Simulation summary

At the PBE0 level, a neutral Mg-on-Cd antisite (site 2 of 2) in Mg5Cd3S8 (space group P-4) (32-atom cell) shows a calculated max. energy gap near E_F of 4.263 eV and a calculated HOMO-LUMO gap of 4.263 eV. According to evGW@r2SCAN, Mg3SnSe4 (space group I-42m) has a calculated max. energy gap near E_F of 2.125 eV and a calculated HOMO-LUMO gap of 2.125 eV. At the HSE06 hybrid DFT level, a Zn(Al) center (site 3 of 3) in ordered In0.2Ga0.2Al0.6Sb (space group P1, #1) (1 in 9) shows a calculated max. energy gap near E_F of 1.184 eV and a calculated HOMO-LUMO gap of 0.000 eV. According to v2-sregTM, Ba substituting for Cs in CsK2Au3Sb2 (space group R-3m) (1 in 4) has a calculated max. energy gap near E_F of 0.648 eV and a calculated HOMO-LUMO gap of 0.000 eV. According to MN12-SX, chalcopyrite magnesium silicon phosphide (space group I-42d, #122) has a calculated max. energy gap near E_F of 2.035 eV and a calculated HOMO-LUMO gap of 2.035 eV. In experiments on MgSiP2 (I-42d), the band gap is 2.2 eV. At the DD-PBE0 level, Cs3H2F (space group Immm, #71) shows a calculated max. energy gap near E_F of 5.359 eV and a calculated HOMO-LUMO gap of 5.359 eV. According to HSE06+D3(BJ), Sn3Pt2S10 (space group C2/m, #12) has a calculated max. energy gap near E_F of 2.112 eV and a calculated HOMO-LUMO gap of 2.112 eV. At the DD-RSH-CAM level, a neutral V(S) center (site 4 of 5) in SnPt4S10 (space group C2/m, #12) (30-atom cell) shows a calculated max. energy gap near E_F of 0.907 eV and a calculated HOMO-LUMO gap of 0.907 eV. According to DFT-LDA, a neutral V(F) center (4-fold site) in CsLaPbF6 (space group P3, #143) (27-atom cell) has a calculated max. energy gap near E_F of 3.316 eV and a calculated HOMO-LUMO gap of 0.405 eV. At the r2SCAN+D3(BJ) level, a C(N) center (site 1 of 6) in ordered In0.625Al0.375N (space group Pm, #6) (1 in 16) shows a calculated max. energy gap near E_F of 1.023 eV and a calculated HOMO-LUMO gap of 0.000 eV. At the HSE06 hybrid DFT level, a Ge(Al) center (next to 4 As) in ordered Ga0.25Al0.75P0.5As0.5 (space group P-4m2, #115) (1 in 12) shows a calculated max. energy gap near E_F of 1.471 eV and a calculated HOMO-LUMO gap of 0.000 eV. At the HSE06 hybrid DFT level, a Br(S) center (site 3 of 5) in Pb3Zn2S5 (space group Cm, #8) (1 in 15) shows a calculated max. energy gap near E_F of 1.080 eV and a calculated HOMO-LUMO gap of 0.000 eV. According to SCAN0, a neutral Ni vacancy in NiTeO4 (space group Imma) (24-atom cell) (remark: not the ground state) has a calculated max. energy gap near E_F of 3.126 eV, a calculated HOMO-LUMO gap of 3.126 eV, a M_tot per cell of 4 μB and a highest spin moment of any atom of 1.766 μB. At the DD-PBE0 level, a neutral H(i) center in Li2HfF6 (lithium hexafluorohafnate) (space group P-31m, #162) (27-atom cell) (remark: doubtful: the cell's symmetry or starting geometry may have kept it from a lower structure) shows a calculated max. energy gap near E_F of 8.128 eV, a calculated HOMO-LUMO gap of 3.871 eV and a highest spin moment of any atom of 0.297 μB. According to B1WC, Ce substituting for Ti in tetragonal PbTiO3 (space group P4mm) (25% Ce) has a calculated max. energy gap near E_F of 2.687 eV and a calculated HOMO-LUMO gap of 2.687 eV. At the HSE06 hybrid DFT level, a Pb(Cu) center in CuCNS (space group P6_3mc, #186) (1 in 8) shows a calculated max. energy gap near E_F of 1.373 eV, a calculated HOMO-LUMO gap of 1.223 eV, a M_tot per cell of 1 μB and a highest spin moment of any atom of 0.304 μB. Experimentally, undoped CuCNS (P63mc) has a band gap of 3.6 eV.